[HSE] CdZn2O3 in P3m1: calculated bandgap = 1.4 eV
[SevenNet-l3i5+D3(BJ) (machine-learned potential)] AgAuS in P21/m, (100) in-plane biaxial strain of -1%: wavenumber of the lowest-lying optical phonon at the Brillouin zone centre (negative if imaginary) = 20.23 cm-1
[r2SCAN+D3(BJ)] Sr2GaAl in R3m: C33 = 43.40 GPa, C44 = 6.81 GPa, Hill-averaged Poisson ratio = 0.245, polycrystalline P-wave velocity = 3.878 km s⁻¹, polycrystalline transverse sound velocity = 2.254 km s⁻¹, ΘD (elastic) = 228.1 K
[SevenNet-0 (machine-learned potential)] Mg2ZnO3 in Cc: V/N = 12 Å³/atom
[PET-OMat-S (machine-learned potential)] Cu2ZnPbSe4 in I-4, at p = 4 GPa (remark: without LO-TO splitting): highest Γ-point phonon frequency = 226 cm-1
[r²SCAN] La4Ru4Si3Ge in I4mm, at p = 1 GPa: V/N = 21 Å³/atom
[HSE06+BSE] Ra2LaBiO6 in R-3 (remark: doubtful): ground-state direct-exciton binding energy = 0.694 eV, refractive index at 589 nm including excitonic effects = 2.287
[r²SCAN] LiSc2NbO6 in R3: wavenumber of the lowest-lying optical phonon at the Brillouin zone centre (negative if imaginary) = 167.1 cm-1, average high-frequency dielectric constant = 4.292, polarization-averaged long-wavelength refractive index = 2.072, ne − no = -0.070
[HSE] MgV2Ga4 in I4/mmm: E_form = -0.2 eV atom⁻¹
[r²SCAN] Ca5As5P3 in Cm: E_form = -1.0 eV atom⁻¹
[BEEF-vdW] ZrFe4Au in F-43m: electronic density of states near the Fermi level (within about 0.2 eV) = 0.899 states/eV per atom, near-EF spin polarization = -56.59 %, maximum site-projected spin moment = 2.300 μ_B
[PET-OMAD-S (machine-learned potential)] MgHf2Ir in Fm-3m (remark: without LO-TO splitting): highest Γ-point phonon frequency = 302 cm-1
[HSE06+D3(BJ)] ZrTiSnS6 in Cm: E_form = -1.3 eV atom⁻¹
[r2SCAN+D3(BJ)] zinc tantalate (ZnTa2O6) in C2/m: wavenumber of the lowest-lying optical phonon at the Brillouin zone centre (negative if imaginary) = -111.0 cm-1, average high-frequency dielectric constant = 4.266, polarization-averaged long-wavelength refractive index = 2.065
[r²SCAN] Sn3PbGe4Si4 in P1: density ρ = 5.180 g/cm^3, mean nearest-neighbor separation = 2.479 angstrom, a = 7.212 angstrom, b-axis lattice constant = 7.255 angstrom, lattice parameter c = 7.261 angstrom, average distance between Sn and its 4 nearest neighbours = 2.674 angstrom
[LDA] RbK3O2 in P-4m2: CBM effective mass = 0.39 mₑ
[GFN1-xTB (tight binding)] B3N2P in I-4m2, +4.5% uniaxial strain along [100]: V/N = 8 Å³/atom
[rVV10] BiN2F5 in Immm, +3.6% shear strain between [010] and [100]: wavenumber of the lowest-lying optical phonon at the Brillouin zone centre (negative if imaginary) = 39.33 cm-1
[HLE17] tetragonal lead(II) titanate in P4mm, (110) in-plane biaxial strain of +2%: calculated smallest direct gap = 2.837 eV
[r²SCAN] MgZnSeS in P1, +1.2% biaxial strain in the (001) plane: static dielectric constant ε0 = 9
[SCAN] columbium carbide (NbC) in P-6m2: V/N = 12 Å³/atom; vs measured: NbC (Fm-3m): volume 11.16 Å³/atom (diffraction)
[LDA] CaWSe4 in I41/a: calculated bandgap = 0.4 eV
[PBEsol+D3(BJ)] CN in Pnnm, (010) biaxial strain, ε∥ = +1%, ε⊥ = 0: calculated smallest direct gap = 4.384 eV
[r²SCAN] CdHg3H4Br4 in P1: calculated bandgap = 2.2 eV